SrPt6P2 (Pa-3): calculated and measured properties

Volume. Calculations give 17.16 Å³/atom with r2SCAN. In the lab it is 16.90 Å³/atom (296 K, diffraction).